First-principles data

Fe₄PtNi (110) surface (space group No. 47), 8.3 Å thick by HSE06 => workfunction 4.8 eV
SrPdP (112̄0) surface (space group No. 187), 10.2 Å thick by r2SCAN => workfunction 3.5 eV
LaPdNiSb2 (space group P4/nmm), (100) surface, 6.8 Å film by r²SCAN+rVV10 => workfunction 4.1 eV
Mn₂Pt₅Zn (100) surface (space group No. 55), 5.4 Å thick by HSE06 => workfunction 4.6 eV
CaAs₂ (001) surface (space group No. 62), 10.4 Å thick by HSE06 => workfunction 3.5 eV
ScPt₂Zn₂Ga₂ (0001) surface (space group No. 166), 13.8 Å thick by r²SCAN-L => workfunction 4.0 eV
HfNbAu (100) surface (space group No. 129), 6.8 Å thick by MS0 => workfunction 3.7 eV
TaCo2Al5 (space group I4/mmm), (100) surface, 3.9 Å film by PBEsol => workfunction 4.5 eV
Ca2PdIn (space group P4/mmm), (110) surface, 9.9 Å film by r2SCAN => workfunction 3.0 eV
V₄N₃, (100) slab, ≈8 Å thick, V → Fe substitution at the outermost V sites by PBEsol => workfunction 4.4 eV
Au₆GeBi₂ (0001) surface (space group No. 164), 11.6 Å thick by HSE03 => workfunction 4.8 eV
Ga-III (space group I4/mmm), (101) surface, 9.5 Å film by r2SCAN => workfunction 4.0 eV [measured: Ga (Cmce): work function 4.2 eV]